GGA-PBE run on K4ZnCSe(11-20) (space group No. 160), 8.3-Å-thick slab finished: calculated band gap = 0.00 eV
SevenNet-l3i5 (machine-learned potential) run on SnPbGe2 (space group Pmn21) finished: volume = 31.2 Å³ per atom
r²SCAN run on hcp Y, neutral H interstitial defect, vs. pure elements, 36 atoms/cell finished: formation energy = -1.18 eV
GGA-PBE run on B2 NiAl (space group Pm-3m) finished: density of states within about 0.4 eV of the Fermi level = 0.441 states/eV per atom
HSE03 run on WMoSSe3 (space group No. 156), neutral Se antisite on the S site, calculated in a cell of 24 atoms finished: calculated widest gap near the Fermi level = 1.084 eV, calculated gap between filled and empty levels = 1.084 eV
DFT-LDA run on InGaS2 (space group P63mc), sheet, 1 layer finished: formation energy = -0.64 eV per atom
GGA-PBEsol run on InGa3AlP5 (space group No. 160) finished: lowest optical phonon at the zone centre (negative if imaginary) = 46.53 cm⁻¹
GGA-PBEsol run on WReO6 (space group No. 123), vanadium-for-W substitution, 1/4 substitution finished: density of states within about 0.4 eV of the Fermi level = 0.147 states/eV per atom
GGA-PBEsol run on cubic LuH2(110), 8.8-Å-thick slab finished: work function = 1.99 eV
PBE0 run on SrCeO3 (space group No. 156), neutral Sr vacancy, -1.5% biaxial strain in the (0001) plane of the ordered structure, 45-atom supercell finished: calculated widest gap near the Fermi level = 2.232 eV, calculated gap between filled and empty levels = 0.954 eV, net spin moment of the cell = 2 μB, largest spin moment on one atom = 0.545 μB
GGA-PBE run on Cd2Zn3S4Se (space group No. 8) finished: lattice constant a = 6.961 Å, lattice constant b = 4.019 Å, lattice constant c = 16.73 Å
HSEsol run on In3PAs2 (space group C2221), (110) surface, 17.1 Å film finished: calculated smallest direct gap = 1.399 eV; vs experiment: bulk In3PAs2 (alloy, F-43m): band gap = 0.7 eV (0 K, transmission edge and photoluminescence)
WC run on HfSiO4(100) (space group No. 113), 6.7-Å-thick slab finished: ionization energy = 7.77 eV
GGA-PBEsol run on SiC (space group P63/mmc), (10-10) surface, 4.9 Å film finished: density of states within about 0.2 eV of the Fermi level = 0.182 states/eV per atom
GGA-PBE run on Zn5S3SeTe (space group Imm2), (100) surface, 4.0 Å film finished: calculated smallest direct gap = 1.809 eV
GGA-PBEsol run on HfNi2Sb (space group P63/mmc), (10-10) surface, 3.6 Å film finished: work function = 3.84 eV
GGA-PBEsol run on Na5InS4 (space group P21/m) finished: mean distance from S to its 6 nearest neighbours = 2.777 Å
PET-OMAD-S (machine-learned potential) run on ordered Si0.5Sn0.5 (space group No. 225) finished: volume = 21.7 Å³ per atom
revTPSS run on Ti4H5 (space group P-42m), neutral Ti vacancy, 36-atom cell, H-rich (remark: doubtful: it includes the strain energy of another functional's geometry) finished: formation energy = 1.86 eV
r²SCAN run on Mn3Sn(0001) (space group No. 194), 4.2-Å-thick slab finished: magnetic moment = 2.66 μB per atom
DFT-LDA run on ordered In0.2Ga0.8P(010) (space group No. 8), 5.8-Å-thick slab finished: ionization energy = 5.59 eV
SevenNet-0 (machine-learned potential) run on CaF2-type CoSi2(110), 9.4-Å-thick slab finished: surface energy = 0.99 J/m²
DFT-LDA run on MnP-type PtSi(010), 5.5-Å-thick slab finished: work function = 4.97 eV; vs experiment: PtSi (Pnma): work function = 5.4 eV (300 K)
DFT-LDA run on NbWS3Se (space group No. 8) (remark: doubtful) finished: density of states within about 0.4 eV of the Fermi level = 0.448 states/eV per atom
SevenNet-0 (machine-learned potential) run on HgZn3S4 (space group Cm), (010) surface, 7.7 Å film finished: surface energy = 0.29 J/m²
PET-OMat-S (machine-learned potential) run on In5AlAs4P2 (space group No. 25) finished: longitudinal speed of sound in a polycrystal = 4.370 km/s, transverse speed of sound in a polycrystal = 2.450 km/s, elastic Debye temperature = 269.3 K
DFT-LDA run on HfCuGe (space group No. 139) finished: calculated band gap = 0.00 eV
GGA-PBE run on reidite (ZrSiO4), neutral Zr vacancy, vs. pure elements, 24 atoms/cell finished: formation energy = 16.34 eV
GGA-PBE run on Sb2Te3, 2D sheet finished: electron affinity = 4.36 eV
WC run on Mn3Ir (space group P63/mmc), (10-10) surface, 4.5 Å film (remark: doubtful) finished: density of states within about 0.2 eV of the Fermi level = 1.474 states/eV per atom
GGA-PBEsol run on ordered Sn0.5Si0.5O2 (space group No. 65), neutral Sn vacancy, biaxially strained by +1.5% in the (001) plane (tetragonal {001}), cell of 24 atoms finished: mean outward shift of the defect site's first shell of neighbours = 0.122 Å, largest shift of a host atom = 0.360 Å
DFT-LDA run on Cu2Sb (space group No. 129), Mg-for-Cu substitution (12-fold site), 1/16 substitution (remark: doubtful: it includes the strain energy of another functional's geometry) finished: substitution energy = 0.24 eV